First-principles data

Nb3Ge (niobium-germanium) (I-4, tetragonal)
functional: r2SCAN
bare Drude plasma energy: 1.56 eV
unscreened plasma energy (minimum over polarisation directions): 1.31 eV
lowest bulk plasmon energy: 20.01 eV
fraction of incident sunlight absorbed by an opaque specimen: 40 %
visible transmittance T_vis at a film thickness of 10 nm: 19 %
hyperbolic spectral bandwidth Δ(ħω): 0.00 eV
expt.: Nb3Ge (Pm-3n): plasma energy = 4 eV (by far-infrared transmission, on a film)

calcium silver nickel nitride (Ca2AgNiN2) (Pmmm, orthorhombic)
functional: r2SCAN
bare Drude plasma energy: 3.25 eV
unscreened plasma energy (minimum over polarisation directions): 0.75 eV
lowest bulk plasmon energy: 10.98 eV
interband transition threshold: 1.10 eV
fraction of incident sunlight absorbed by an opaque specimen: 63 %
visible transmittance T_vis at a film thickness of 10 nm: 60 %

Ir-Pd-Bi compound IrPdBi6 (R-3, rhombohedral)
functional: r²SCAN+rVV10
bare Drude plasma energy: 4.34 eV
unscreened plasma energy (minimum over polarisation directions): 3.85 eV
lowest bulk plasmon energy: 15.49 eV
−Re(ε)/Im(ε) at a wavelength of 633 nm: 0.71
fraction of incident sunlight absorbed by an opaque specimen: 28 %
visible transmittance T_vis at a film thickness of 10 nm: 18 %

Ba4SrAg5 (P4/mmm)
functional: r2SCAN
bare Drude plasma energy: 4.17 eV
unscreened plasma energy (minimum over polarisation directions): 4.01 eV
lowest bulk plasmon energy: 6.74 eV
fraction of incident sunlight absorbed by an opaque specimen: 48 %
visible transmittance T_vis at a film thickness of 10 nm: 42 %
hyperbolic spectral bandwidth Δ(ħω): 0.00 eV

Sr-Ir-Al compound SrIr2Al5 (Immm, orthorhombic)
functional: r2SCAN
bare Drude plasma energy: 4.73 eV
unscreened plasma energy (minimum over polarisation directions): 4.21 eV
lowest bulk plasmon energy: 16.05 eV
−Re(ε)/Im(ε) at a wavelength of 633 nm: 0.70
fraction of incident sunlight absorbed by an opaque specimen: 38 %
visible transmittance T_vis at a film thickness of 10 nm: 40 %

Sc-Ru-Pd-Sn compound Sc4RuPd2Sn (R-3m, rhombohedral)
functional: r2SCAN
bare Drude plasma energy: 3.11 eV
unscreened plasma energy (minimum over polarisation directions): 2.97 eV
lowest bulk plasmon energy: 12.95 eV
fraction of incident sunlight absorbed by an opaque specimen: 44 %
visible transmittance T_vis at a film thickness of 10 nm: 35 %
hyperbolic spectral bandwidth Δ(ħω): 0.00 eV

Zr2Cu2GeSiAs2 (P-4m2, tetragonal)
functional: r2SCAN
bare Drude plasma energy: 3.20 eV
unscreened plasma energy (minimum over polarisation directions): 1.93 eV
lowest bulk plasmon energy: 18.10 eV
fraction of incident sunlight absorbed by an opaque specimen: 49 %
visible transmittance T_vis at a film thickness of 10 nm: 23 %
hyperbolic spectral bandwidth Δ(ħω): 0.00 eV

YMoSi (Pnma)
functional: r2SCAN
bare Drude plasma energy: 2.76 eV
unscreened plasma energy (minimum over polarisation directions): 2.23 eV
lowest bulk plasmon energy: 16.96 eV
fraction of incident sunlight absorbed by an opaque specimen: 48 %
visible transmittance T_vis at a film thickness of 10 nm: 21 %
hyperbolic spectral bandwidth Δ(ħω): 0.00 eV

calcium palladium zinc phosphide (Ca2Pd7ZnP3) (I-4m2, tetragonal)
functional: r2SCAN
bare Drude plasma energy: 3.15 eV
unscreened plasma energy (minimum over polarisation directions): 1.18 eV
lowest bulk plasmon energy: 13.22 eV
fraction of incident sunlight absorbed by an opaque specimen: 41 %
visible transmittance T_vis at a film thickness of 10 nm: 28 %
hyperbolic spectral bandwidth Δ(ħω): 0.03 eV

La-Y-Ni compound La3YNi8 (R3m, rhombohedral)
functional: r2SCAN
bare Drude plasma energy: 3.04 eV
unscreened plasma energy (minimum over polarisation directions): 2.95 eV
lowest bulk plasmon energy: 12.87 eV
fraction of incident sunlight absorbed by an opaque specimen: 39 %
visible transmittance T_vis at a film thickness of 10 nm: 17 %
hyperbolic spectral bandwidth Δ(ħω): 0.00 eV

V-Ni-Zn compound VNiZn2 (P4/mmm, tetragonal)
functional: r2SCAN
bare Drude plasma energy: 3.10 eV
unscreened plasma energy (minimum over polarisation directions): 2.60 eV
lowest bulk plasmon energy: 15.55 eV
fraction of incident sunlight absorbed by an opaque specimen: 44 %
visible transmittance T_vis at a film thickness of 10 nm: 18 %
hyperbolic spectral bandwidth Δ(ħω): 0.00 eV

rhodium zinc silicide (Rh2ZnSi) (Fm-3m, cubic)
functional: r2SCAN
bare Drude plasma energy: 5.23 eV
lowest bulk plasmon energy: 19.99 eV
fraction of incident sunlight absorbed by an opaque specimen: 48 %
visible transmittance T_vis at a film thickness of 10 nm: 30 %
mean imaginary part of the interband dielectric function from 800 to 2500 nm: 17